Formula; Symmetry; Case; experiment; Theory; Remark; Result
La₂Te₂O₇; Fd-3m; -; -; r2SCAN; -; volume 15.2 Å³/atom
YAl3Te6; P-31c; (2-1-11) surface; -; r2SCAN+rVV10; -; surface energy 0.39 J/m2
Cd₂Rh₅SiB₂; P4/mbm; -; -; LDA; -; formation energy -0.48 eV/atom
ZrGd₂PbO₇; Imma; -; -; HSE06; -; computed least direct gap 3.60 eV
Zr₅Sc₃Li₂N₉; P2/m; -; -; r2SCAN; -; bulk modulus 207 GPa
Pt3Sn; P63/mmc; -; Pt3Sn (Pm-3m): volume 16.00 Å³/atom (diffraction); r2SCAN; -; volume 16.3 Å³/atom
ZnMg₂Te₃; Imm2; -; -; r2SCAN+rVV10; -; formation energy -0.85 eV/atom
ordered GeTe₀.₂₅Se₀.₇₅; P3m1; -; -; r2SCAN; -; volume 26.2 Å³/atom
chalcopyrite CuBSe2; I-42d; -; -; HSE06; -; "complexity factor of the holes in HSE06 1.0; hole mass in HSE06, in the lightest direction 0.39 mₑ; hole mass in HSE06, in the heaviest direction 0.65 mₑ; least vertical distance from the holes' band to the next, near its edge, in HSE06 0.25 eV; assured complexity factor of the holes in HSE06 1.0; assured density-of-states mass of the holes in HSE06 0.52 mₑ"
GaMgS₂Cl; P321; -; -; r2SCAN+rVV10; -; "density 2.95 g/cm³; energy above competing phases 18 meV/atom; cohesive energy 3.88 eV/atom"
Al₄Zn₄Mg₄Ag₃LiO₁₆; C2/m; -; -; the study of doping limits (r2SCAN, against HSE06's band edges); -; p-type doping limit above the valence-band top 0.87 eV
MoBi₁₂Sb₁₁Te₃₆; P1; -; -; r2SCAN+rVV10; the magnetic order is undecided; "largest atomic moment 2.19 μB; magnetisation 0.02 T; lead of parallel spins over the best other order -1 meV per magnetic atom"
Mn₇TlO₁₂; Im-3; -; -; r2SCAN; -; magnetic moment 1.30 μB/atom
Pb₂BaTeSe₂; P-3m1; -; -; r2SCAN+rVV10; -; computed band gap 1.57 eV
Cr₂NiSi₂O₈; P2₁/c; -; -; r2SCAN+U; -; bulk modulus 151 GPa
Be₂HgTe₃; Imm2; -; -; r2SCAN+rVV10; -; bulk modulus 54 GPa